formula; space group; system; measured; method; theoretical minimum vertical band gap [eV]
trigonal SrZn2N2; P-3m1, no. 164; -; band gap = 1.6 eV (powder); hybrid DFT (HSE06); 1.634
SnSSe; -; free-standing 2D crystal, in-plane uniaxial ε = +2.25%, ⊥ shortest lattice translation, other dimensions kept constant; -; rev-vdW-DF2; 0.890
orthorhombic ordered Ba0.5Sr0.5ZrO3; Pmm2, no. 25; -; -; HSEsol; 5.036
Ge2SbScTe5; P3m1; +2.4% biaxial strain in the (0001) plane; -; PBE0; 1.251